Compound & Symmetry & System & Method & Computed direct band gap [eV] & observed \\
\hline
GeSi5 & Imm2 & (010) surface, 11.6 Å film, hydrogen-capped & PBE0@PBE & 2.187 & - \\
ScSbSTe₂ & No. 8 & nanosheet, 1L nanosheet & HSEsol & 1.145 & - \\
β-digallium triselenide(010) surface & - & film 17.5 angstroms in thickness & PBE0@PBE & 2.881 & bulk Ga2Se3 (β, Cc): band gap = 1.98 eV (300 K, electrical) \\
epsilon-gallium(II) selenide & - & nanosheet, 1L nanosheet & HSE06@PBE & 2.937 & bulk GaSe (2H epsilon layered hexagonal, P-6m2): smallest direct gap = 2.02 eV (300 K, optical absorption) \\
α-cristobalite-like carbon dioxide(001) surface & No. 92 & film 12.7 angstroms in thickness & HSE06 hybrid DFT & 7.850 & - \\
Sn₂GeSe₆ & No. 148 & nanosheet, 1L nanosheet & PBE+D3(BJ) & 0.848 & - \\
ZrSn₃Se₈ & No. 164 & nanosheet, 1L nanosheet & revTPSS & 0.329 & - \\
Si₂CN₄(100) surface & No. 41 & film 8.3 angstroms in thickness & PBE0@PBE & 5.848 & - \\
SiC₃(112̄0) surface & No. 160 & film 5.6 angstroms in thickness & HSE06@PBE & 1.211 & - \\
anatase-type zirconium oxide(110) surface & No. 141 & film 7.1 angstroms in thickness & RPBE & 3.312 & bulk ZrO2 (monoclinic, P21/c): smallest direct gap = 5.3 eV (electron energy loss spectroscopy) \\
Ga₃PAsSb(112̄0) surface & No. 156 & film 6.2 angstroms in thickness & GGA-PBE & 0.496 & - \\
orthorhombic magnesium germanium nitride(100) surface & - & film 8.3 angstroms in thickness & r²SCAN+D3(BJ)-ATM & 1.777 & MgGeN2 (Pna21): band gap = 4.28 eV (film, optical transmittance) \\
AlGaAs2 & P3m1 & (11-20) surface, 8.0 Å film & HSE06@PBE & 2.328 & - \\
GaAlS₃(010) surface & No. 9 & film 6.4 angstroms in thickness & HSE06@PBE & 3.285 & - \\
ordered GaAs₀.₅Sb₀.₅(112̄0) surface & No. 156 & film 8.4 angstroms in thickness & PBE+D3(BJ) & 1.199 & bulk GaAs0.5Sb0.5 (alloy, F-43m): band gap = 0.81 eV \\
α-potassium hydrogen fluoride(100) surface & No. 140 & film 10.9 angstroms in thickness & GGA-PBE & 7.231 & - \\
wurtzite magnesium telluride(101̄0) surface & No. 186 & film 4.0 angstroms in thickness & HSE06@PBE & 3.646 & bulk MgTe (β, wurtzite, P63mc): band gap = 3.49 eV (direct) \\
WMoS₂Se₂ & No. 8 & - & HSE06@PBE & 1.946 & WMoS2Se2 (alloy, P63/mmc): optical gap = 1.74 eV (nanostructure, UV-Vis absorbance) \\
silicon dioxide & No. 20 & - & HSEsol & 7.486 & SiO2 (P42/mnm): optical gap = 8.75 eV (single crystal, 290 K, optical absorption threshold) \\
ordered Cd₀.₅Zn₀.₅S(112̄0) surface & No. 160 & film 8.0 angstroms in thickness & PBE0@PBE & 3.671 & - \\
LaY3O6 & P3m1 & - & r2SCAN meta-GGA & 4.789 & - \\
Al₄PAs₂Sb & No. 156 & - & PBE0@PBE & 1.862 & - \\
ordered In₀.₅Al₀.₅N(112̄0) surface & No. 156 & film 6.6 angstroms in thickness & PBE0@PBE & 2.873 & In0.5Al0.5N (alloy, wurtzite, P63mc): optical gap = 2.56 eV (film, sputtered on sapphire, degenerate n-type 10^20-10^21 cm-3, Burstein-Moss shifted) \\
InGaSeTe & No. 156 & nanosheet, 1L nanosheet & DFT-LDA & 0.342 & - \\